When cubic LiMgRhH6 [No. 216] is calculated with PBEsol, the electron effective mass m* is 0.48 m0.

When wurtsalt ZnZrN2 (ε_biax = -1.5% in the (0001) plane) is calculated with LDA, the strain energy per atom is 7.765 meV atom⁻¹ and the mean in-plane stress σ_∥ (positive = tensile) is -7.131 GPa.

We ran BEEF-vdW on tetragonal SrYRu2Si2 [No. 99] and found that its average volume per atom is 21.4 Å³/atom.

We ran r2SCAN on InTaO4 [Cmmm] (+4.5% biaxial strain in the (001) plane) and found that its average volume per atom is 13.3 Å³/atom. As measured, unstrained InTaO4 (P2/c) has a volume of 11.98 Å³/atom (diffraction).

We ran r2SCAN+D4 on monoclinic Na2LaBiSe4 [No. 10] (remark: doubtful) and found that its electron effective mass m* is 0.33 m0.

When cubic TaCr2 [No. 227] (ε_biax = +1.5% in the (111) plane) is calculated with PET-OMat-S (machine-learned potential), the wavenumber of the lowest-lying optical phonon at the Brillouin zone centre (negative if imaginary) is 144.4 1/cm.

We ran HSE06 on Ge3Si [P3m1] and found that its calculated lowest direct bandgap is 0.746 eV.

We ran PBEsol on monoclinic Zr2VN3 [No. 12] and found that its mean density of states in a window of roughly ±0.4 eV centred on E_F is 0.488 states/eV per atom, its spin polarization around the Fermi energy is 22.21 % and its maximum local spin moment is 1.067 μB.

When orthorhombic Sr2IrRhN2 [No. 47] is calculated with LDA, the average volume per atom is 17.7 Å³/atom.

We ran PBEsol on monoclinic Ga2S3 [Cc] (-1.5% uniaxial strain along [010], other dimensions held) and found that its strain energy per atom is 0.941 meV atom⁻¹ and its uniaxial tensile stress (negative in compression) is -0.965 GPa.

When rhombohedral Ba3Lu4O9 [No. 155] is calculated with SevenNet-l3i5 (machine-learned potential), the bulk modulus is 107 GPa.

When hexagonal NbPtZn [No. 187] is calculated with r2SCAN, the heat of formation is -0.55 eV atom⁻¹.

We ran r2SCAN on orthorhombic TiGeSi [No. 43] and found that its heat of formation is -0.44 eV atom⁻¹.

We ran PBEsol on orthorhombic SnNbGe2 [No. 26] and found that its bulk modulus is 110 GPa.

When orthorhombic AgMg4Zn [No. 65] is calculated with PBEsol, the mean density of states in a window of roughly ±0.4 eV centred on E_F is 0.337 states/eV per atom and the highest zone-center phonon frequency of the computed cell is 250.6 1/cm.

We ran HISS on trigonal RbLiTeCl6 [No. 149] and found that its elastic tensor component C33 is 15.95 GPa, its elastic tensor component C44 is 6.07 GPa, its Poisson's ratio from the Hill-averaged bulk and shear moduli is 0.305, its longitudinal acoustic velocity (polycrystalline average) is 2.854 km s⁻¹, its S-wave velocity of the polycrystalline material is 1.511 km s⁻¹ and its Debye temperature derived from elastic moduli is 159.7 K.

When Mo3Si4C7 [R3m] is calculated with r2SCAN, the theoretical density is 5.049 g/cm3, the mean nearest-neighbour distance is 1.926 angstrom, the a-axis lattice constant is 3.106 angstrom, the unit-cell edge length c is 57.18 angstrom and the average distance from the Mo site to its 4 nearest neighbors is 2.035 angstrom.

When triclinic MgCdGe2BiAs3 [No. 1] is calculated with r2SCAN (remark: doubtful: it includes the strain energy of another functional's geometry), the mixing energy relative to MgCdGe2As4 and MgCdGe2Bi4 in the I-4 structure is 21.78 meV atom⁻¹.

When tetragonal IrNi4 [No. 87] is calculated with HSE06, the magnetic moment is 0.87 μB/atom.

We ran HSE06 on tetragonal VPt [No. 123] (uniaxial strain ε = +1% along [001]) and found that its mean density of states in a window of roughly ±0.2 eV centred on E_F is 0.419 states/eV per atom, its mean carrier speed at the Fermi energy is 7.074 10⁵ m/s, its strain energy per atom is 1.404 meV atom⁻¹ and its uniaxial tensile stress (negative in compression) is 3.775 GPa.

We ran LDA+SOC on hexagonal Ta2Ti2MoP5 [No. 187] and found that its mean density of states in a window of roughly ±0.2 eV centred on E_F is 0.781 states/eV per atom and its maximum local spin moment is 0.001 μB.

We ran r2SCAN on rhombohedral RbAg2RhF6 [No. 148] and found that its ε(0) is 6.1.

We ran MACE-MPA-0+D3(BJ) (machine-learned potential) on triclinic CF5NS2 [No. 2] (at 2 GPa) (remark: without LO-TO splitting) and found that its top zone-centre optical mode is 1909 1/cm.

We ran PBEsol on LaIr2P2 [I4/mmm] (at 6 GPa) and found that its wavenumber of the lowest-lying optical phonon at the Brillouin zone centre (negative if imaginary) is 100.2 1/cm.

When tetragonal ZrWGe2Si2 [No. 99] is calculated with PET-OMAD-S (machine-learned potential), the average volume per atom is 15.5 Å³/atom.

When trigonal LiIrSe2 [No. 164] is calculated with PBEsol, the wavenumber of the lowest-lying optical phonon at the Brillouin zone centre (negative if imaginary) is 187.9 1/cm.

When monoclinic In3Ge2Bi2 [No. 12] is calculated with HSE12s (remark: without LO-TO splitting), the top zone-centre optical mode is 208 1/cm.

We ran LDA on monoclinic Mo2InGaO6 [No. 6] and found that its magnetic moment is 0.18 μB/atom.

We ran r2SCAN on ZnInGaS3Te [P1] and found that its electron effective mass m* is 0.21 m0.

We ran MS-PBEl on trigonal HfZr2Se3Te3 [No. 156] (remark: doubtful: it includes the strain energy of another functional's geometry) and found that its heat of formation is -1.12 eV atom⁻¹.

When In4GaAs5 [I-4] is calculated with PET-MAD-S 1.6 (machine-learned potential), the wavenumber of the lowest-lying optical phonon at the Brillouin zone centre (negative if imaginary) is 65.02 1/cm.

We ran MGGAC on trigonal Hf2Ti2As [No. 164] and found that its mean density of states in a window of roughly ±0.2 eV centred on E_F is 0.613 states/eV per atom.